Within DFT (PBEsol), Sn3Si5 (P-43m) (-2.4% uniaxial strain along [111]) is found to have a cell volume per atom of 24.7 Å^3/atom. Within r2SCAN meta-GGA, Mg2Cd3Te5 (R3m) (+2% uniaxial strain along [0001]) is found to have a cell volume per atom of 34.9 Å^3/atom. Within DFT (PBEsol), Hg6Si2O7 (C2/m) is found to have a cell volume per atom of 16.9 Å^3/atom. As measured, it has a volume of 16.74 Å³/atom (diffraction). SnO2 (P3221) was studied in MACE-MPA-0 (machine-learned potential), where its cell volume per atom equals 19.4 Å^3/atom. Experimentally, SnO2 (P42/mnm) has a volume of 11.97 Å³/atom (diffraction). Within DFT (PBEsol), WGe2 (I4/mmm) (+0.75% uniaxial strain along [001]) is found to have a cell volume per atom of 15.0 Å^3/atom. Within GFN1-xTB (tight binding), SiSn (No. 51) is found to have a cell volume per atom of 26.9 Å^3/atom. TaTi2HfSi4 (No. 47) was studied in MACE-MPA-0 (machine-learned potential), where its cell volume per atom equals 15.6 Å^3/atom. Al6CuNi4Pt (No. 6) (+1.5% uniaxial strain along [010]) was studied in DFT (PBE), where its cell volume per atom equals 12.8 Å^3/atom. GaAlN2 (Pmc21) (-1% uniaxial strain along [010]) was studied in DFT (PBE), where its cell volume per atom equals 11.1 Å^3/atom. Within DFT (PBE), high-temperature clinoenstatite (MgSiO3) (No. 15) (-2% uniaxial strain along [001]) is found to have a cell volume per atom of 11.1 Å^3/atom. In experiments on unstrained MgSiO3 (Pbca), the volume is 10.41 Å³/atom (diffraction). Within r2SCAN meta-GGA, YNa3Br6 (No. 225) is found to have a cell volume per atom of 34.5 Å^3/atom. Within SevenNet-l3i5 (machine-learned potential), Al2SnO5 (Pnma) is found to have a cell volume per atom of 12.1 Å^3/atom. NiIrV2Si2 (No. 160) was studied in DFT (PBEsol), where its cell volume per atom equals 14.6 Å^3/atom. Within DFT (PBEsol), Cd4Mg2S3Se3 (No. 156) is found to have a cell volume per atom of 25.6 Å^3/atom. Pb2AlPd3Br2 (No. 44) (at 1.5 GPa) was studied in rev-vdW-DF2, where its cell volume per atom equals 23.2 Å^3/atom. Ge4WSiO8 (No. 10) was studied in PET-MAD-S 1.6 (machine-learned potential), where its cell volume per atom equals 13.2 Å^3/atom. Within MACE-MPA-0 (machine-learned potential), HMnO2 (No. 87) is found to have a cell volume per atom of 11.7 Å^3/atom. Experiment gives HMnO2 (Pnma) a volume of 8.72 Å³/atom (diffraction). IrRuO4 (No. 65) (-2.25% biaxial strain in the (100) plane) was studied in r2SCAN meta-GGA, where its cell volume per atom equals 10.3 Å^3/atom. rock-salt NbC (Fm-3m) was studied in PBE+SOC, where its cell volume per atom equals 11.3 Å^3/atom. When it is measured, the volume is 11.16 Å³/atom (diffraction). Within PET-OMat-S (machine-learned potential), L12 PdCu3 (Pm-3m) (-1% biaxial strain in the (001) plane) is found to have a cell volume per atom of 12.7 Å^3/atom. In experiments on unstrained PdCu3 (Pm-3m), the volume is 12.56 Å³/atom (diffraction). Bi5SbSe4Te5 (Cm) (+2.4% biaxial strain in the (001) plane) was studied in GFN1-xTB (tight binding), where its cell volume per atom equals 28.6 Å^3/atom. Ba2CsPCl2 (No. 187) was studied in PET-OMat-S (machine-learned potential), where its cell volume per atom equals 38.4 Å^3/atom. Within r2SCAN meta-GGA, AlIn7N8 (No. 8) is found to have a cell volume per atom of 14.8 Å^3/atom. HfCo2 (Fd-3m) was studied in DFT (PBEsol), where its cell volume per atom equals 12.9 Å^3/atom. As measured, HfCo2 (Fd-3m) has a volume of 13.68 Å³/atom (diffraction). Mg3PAs (No. 25) (+1% biaxial strain in the (001) plane) was studied in DFT (PBEsol), where its cell volume per atom equals 23.1 Å^3/atom. Within PET-OMAD-S (machine-learned potential), RbC8 (No. 70) (+1.2% uniaxial strain along [010]) is found to have a cell volume per atom of 13.3 Å^3/atom. SnGe (No. 119) (at 4 GPa) was studied in DFT (PBEsol), where its cell volume per atom equals 21.4 Å^3/atom. Within r2SCAN meta-GGA, TiZrPb2O6 (No. 99) is found to have a cell volume per atom of 13.6 Å^3/atom. Pt3Ru5 (No. 187) (-1% biaxial strain in the (0001) plane) was studied in r2SCAN meta-GGA, where its cell volume per atom equals 14.1 Å^3/atom. Within DFT (PBE), Zn2STe (No. 115) (-0.75% biaxial strain in the (110) plane) is found to have a cell volume per atom of 24.5 Å^3/atom. alpha-MoSi2 (I4/mmm) (-1.5% biaxial strain in the (110) plane) was studied in DFT (PBE), where its cell volume per atom equals 13.2 Å^3/atom. In the lab, unstrained MoSi2 (I4/mmm) shows a volume of 13.42 Å³/atom (diffraction). Within DFT (PBE), TiSrO3 (No. 38) is found to have a cell volume per atom of 12.3 Å^3/atom. As measured, TiSrO3 (Pm-3m) has a volume of 11.91 Å³/atom (diffraction).